First-principles data

At the PBEsol+D3 level, Ca2CdTe6Zn3 in P3m1, no. 156 shows a formation energy per atom of -0.61 eV atom⁻¹.
According to SevenNet-l3i5 (machine-learned potential), Mn2Pb3Se2Te3 in R3m (remark: not the ground state) has a formation energy per atom of -0.33 eV atom⁻¹.
According to r2SCAN+D3(BJ), SSeTl in P2_1/c, no. 14 (remark: doubtful: it includes the strain energy of another functional's geometry) has a formation energy per atom of -0.10 eV atom⁻¹.
According to DFT-PBEsol, Ba3Sr in Fm-3m, no. 225 has a formation energy per atom of 0.00 eV atom⁻¹.
At the optB88-vdW level, GeIr in P2_13, no. 198 shows a formation energy per atom of 0.04 eV atom⁻¹. Experiment gives GeIr (Pnma) a formation enthalpy of -66.2 kJ/mol (by direct synthesis calorimetry).
According to BEEF-vdW, CuMoNi2 in I-4m2, no. 119 has a formation energy per atom of 0.14 eV atom⁻¹.
At the DFT-r2SCAN level, NaO6Pb2Ru in R3, no. 146 shows a formation energy per atom of -1.24 eV atom⁻¹.
At the DFT-r2SCAN level, TiSi3C4 in P-4m2 shows a formation energy per atom of -0.27 eV atom⁻¹.